Computed values

## α-calcium tetraborate
BLYP results
V/N: 10.6 A^3/atom

## KSb (P21/c, monoclinic)
PBEsol results
formation energy per atom: -0.42 eV/atom
experiment: formation enthalpy -83 kJ/mol, or -0.43 eV/atom (298 K, thermochemical tables)

## LiCuVO4 (Imma), on the r2SCAN+D3 structure
HSE06 results
remark: on the structure from r²SCAN+D3, of the electrons alone, at long wavelengths
refraction index: 2.07
double refraction: 0.209

## K3Cr2P3S12 (P21/c)
vdW-DF3-opt2 results
remark: it relaxed far from the starting structure
spin magnetic moment of Cr: 2.61 μB

## dicesium carbonate (Cs2CO3) (P21/c, monoclinic)
r2SCAN+D4 results
formation energy per atom: -1.90 eV/atom
experiment: formation enthalpy -1139.7 kJ/mol (298 K)

## TlTaS3 (Pnma, orthorhombic)
OFR2 results
unit cell dimension a: 9.200 Å
lattice parameter b: 3.487 Å
cell parameter along the c axis: 14.268 Å
experiment: a = 9.228, b = 3.503, c = 14.209 Å (diffraction, on the paper's own axes)

## strontium yttrium niobate (Sr2YNbO6) (P21/c, monoclinic)
HSE06+D3 results
computed smallest direct band-gap energy E_g,dir: 5.05 eV
experiment: band gap 3.9 eV (powder, diffuse reflectance)

## D022 VNi3
PBE results
formation energy per atom: -0.25 eV/atom

## NaLiHSiB3O8 (P21/c)
vdW-DF2 results
C33: 130 GPa
C44: 32.2 GPa
C66: 29.2 GPa

## Ba9SrTi10O30 (P4, tetragonal)
PBEsol results
remark: of the electrons alone, at long wavelengths
refraction index: 2.49
double refraction: 0.136

## epsilon-Cu3Sn (Cmcm, orthorhombic)
vdW-DF2 results
unit cell dimension a: 5.616 Å
lattice parameter b: 55.475 Å
cell parameter along the c axis: 4.371 Å
experiment: a = 5.519, b = 47.768, c = 4.332 Å (293 K, diffraction, on the paper's own axes)

## CsHoZnTe3 (Cmcm, orthorhombic)
BLYP results
unit cell dimension a: 4.552 Å
lattice parameter b: 17.814 Å
cell parameter along the c axis: 12.020 Å
experiment: a = 4.376, b = 16.721, c = 11.582 Å (153 K, X-ray diffraction, on the paper's own axes)

## beryl (Be3Al2Si6O18), using the r²SCAN-relaxed structure
r2SCAN with independent particles and G0W0's gap, at long wavelengths results
refraction index: 1.49
double refraction: 0.00271
experiment: refractive index 1.582 (beryl, at 589 nm, single value for birefringent mineral), size of the birefringence 0.006 (beryl, single crystal, at 589 nm)

## inverse spinel cupric ferrite (Imma, orthorhombic)
B3LYP results
formation energy per atom: -1.49 eV/atom
experiment: CuFe2O4 (phase not stated): formation enthalpy -230.69 kcal/mol (single crystal, 298 K)

## Ca5(BO3)3F (Cm), on the r2SCAN structure
DD-r2SCANH results
computed smallest direct band-gap energy E_g,dir: 8.07 eV

## diopside (calcium magnesium disilicate)
SCAN results
formation energy per atom: -3.22 eV/atom
experiment: formation enthalpy -3202.4 kJ/mol (298 K)

## magnesite (magnesium carbonate) (R-3c, rhombohedral)
r²SCAN results
formation energy per atom: -2.20 eV/atom
experiment: formation enthalpy -1095.8 kJ/mol, or -2.2714 eV/atom (298 K)

## YCl3 (C2/m)
r²SCAN results
unit cell dimension a: 6.928 Å
lattice parameter b: 11.963 Å
cell parameter along the c axis: 6.582 Å
β: 110.02 degrees
experiment: a = 6.92, b = 11.94, c = 6.44 Å (diffraction, on the paper's own axes)

## AlBr3 (P21/c)
rev-vdW-DF2 results
unit cell dimension a: 7.480 Å
lattice parameter b: 6.917 Å
cell parameter along the c axis: 10.090 Å
β: 96.73 degrees

## LiEuPSe4 (Ama2)
revPBE+D3 results
unit cell dimension a: 9.615 Å
lattice parameter b: 9.658 Å
cell parameter along the c axis: 7.103 Å
experiment: a = 10.559, b = 10.415, c = 6.492 Å (crystal structure refinement, on the paper's own axes)

## scheelite lithium gadolinium tetrafluoride
rev-vdW-DF2 results
formation energy per atom: -3.84 eV/atom

## filled skutterudite PrRu4P12
PBEsol results
unit cell dimension a: 8.026 Å
experiment: a = 8.052 Å (filled skutterudite)

## strontium selenate (SrSeO4) (P21/c, monoclinic)
HSE06 results
V/N: 14.8 A^3/atom
experiment: volume 14.52 Å³/atom (diffraction)

## CsMnBr3 (P63/mmc)
RPBE results
C33: 28.3 GPa
C44: 0.7 GPa
C66: 4.1 GPa
experiment: C33 39.3 GPa (single crystal, 298 K, ultrasonic phase comparison), C44 2.9 GPa (single crystal, 298 K, ultrasonic phase comparison)

## rock-salt RbI (Fm-3m)
BLYP results
TO phonon frequency at Γ: 57.5 cm-1
experiment: zone-centre TO phonon 74.6 cm⁻¹ (infrared absorption maximum)

## zircon-type terbium orthovanadate
r2SCAN+D3 results
V/N: 13.3 A^3/atom
experiment: volume 13.58 Å³/atom (diffraction)

## Cd4P2I3 (Pbca, orthorhombic)
BLYP results
formation energy per atom: -0.37 eV/atom

## TaCl5 (C2/m)
rVV10 results
formation energy per atom: -1.55 eV/atom
experiment: formation enthalpy -858 kJ/mol (monoclinic)

## Ba3Er2P4S16 (Pbcn, orthorhombic), using the r²SCAN-relaxed structure
G0W0 from HSE06 results
remark: 4f levels left out
computed smallest direct band-gap energy E_g,dir: 4.39 eV

## hübnerite (manganese tungsten oxide)
revPBE+D3 results
remark: D3 may have made this false; the highest polar mode's
TO phonon frequency at Γ: 789 cm-1

## K3GdF6 (P21/c)
rVV10 results
total magnetic moment per atom: 0.70 μB/atom

## pyrite-type zinc disulfide
LAK results
V/N: 18.3 A^3/atom